Calculated properties

compound & space group & system & functional & result & measured \\
\hline
Pb$_2$AlSbO$_6$ & Fm-3m & - & r²SCAN+rVV10 & density-of-states mass of the electrons 0.37 mₑ; electron mass in the lightest direction 0.37 mₑ; electron mass in the heaviest direction 0.37 mₑ; electrons' distance to the next band at their edge 4.88 eV; density-of-states mass of the holes 2.11 mₑ; hole mass in the lightest direction 0.70 mₑ & - \\
Cu3Rh/Rh(111) at −2% strain & - & - & RPBE with the computational hydrogen electrode & overpotential of oxygen reduction 1.19 V; overpotential of hydrogen evolution 0.24 V & - \\
CsTlF2 & P21/m & - & r²SCAN+rVV10 & density 6.56 g/cm³; energy above competing phases 31 meV/atom; cohesive energy 3.60 eV/atom & - \\
Ruddlesden–Popper Cs$_2$SnI$_2$Cl$_2$ & I4/mmm & - & vdW-DF-cx & theoretical least direct gap 1.44 eV & optical gap = 2.62 eV (powder, diffuse reflectance) \\
CaLaS$_2$F & P4/nmm & - & r²SCAN & volume 21 Å³/atom & - \\
Y5Pd2Tl & I4/mcm & - & r²SCAN & energy of formation -0.6 eV/atom & - \\
Al2O3: α-Al2O3 with 1 O and 4 H added, in charge state +2, structure 9035f6 & - & - & PBEsol & energy from the start -2.10 eV & - \\
BaLaGe & Pnma & - & r²SCAN & largest atomic moment 0.18 μB; magnetisation 0.10 T; size of the spin polarisation at Fermi level 30 %; lead of parallel spins over the best other order 44 meV per magnetic atom & - \\
silver antimonate (AgSbO$_3$) & Fd-3m & - & r²SCAN & theoretical least direct gap 0.95 eV & band gap = 2.3 eV (powder, spectroscopic ellipsometry) \\
TcPt$_3$B & P-3m1 & compare: mixture & BEEF-vdW against the same mixture & energy in BEEF-vdW above the mixture of its competing phases 53 meV per atom & - \\
Ba$_2$ScGaO$_5$ & Cmcm & - & r²SCAN & energy of formation -3.0 eV/atom & - \\
ZnSbO2Br & P4mm & (100) surface & r²SCAN+rVV10 & semilocal ionisation energy 6.88 eV; semilocal electron affinity 4.51 eV & - \\